DFT results

LiSc2O3 (space group Cmmm), (100) surface; r²SCAN+rVV10; surface energy: 1.29 J/m2
orthorhombic CuCdVO4 (space group Cmcm, orthorhombic); DFT-HSE06; computed least direct gap: 2.43 eV
orthorhombic ZrRhSi2(101) surface (space group Pnma, orthorhombic); DFT-r2SCAN; work function: 4.34 eV
monoclinic Ag2CdSnSe2S2 (space group C2, monoclinic), point defect Mn_Sn; r²SCAN+rVV10, against HSE06's band edges; defect's donor level, below the conduction-band bottom: 0.73 eV; defect's acceptor level, above the valence-band top: 0.69 eV; defect's deepest level, from the nearer band edge: 0.33 eV; peak of the defect's emission: 0.60 eV; defect's classical barrier to capture: 0.95 eV
tetragonal SiS2; r²SCAN+rVV10; volume: 21.7 Å³/atom; vs lab value: volume = 21.34 Å³/atom (diffraction)
cubic Th3ScN (space group Pm-3m, cubic); DFT-r2SCAN; net moment: 0.00 μB/atom
monoclinic Sc5Ge2(111) surface (space group C2/c, monoclinic); DFT-r2SCAN; adsorption energy of whole NH3 in r2SCAN: -1.17 eV
Sc2ZnN (space group Cmcm); DFT-r2SCAN; energy of the cheapest swap of two unlike atoms: 3.86 eV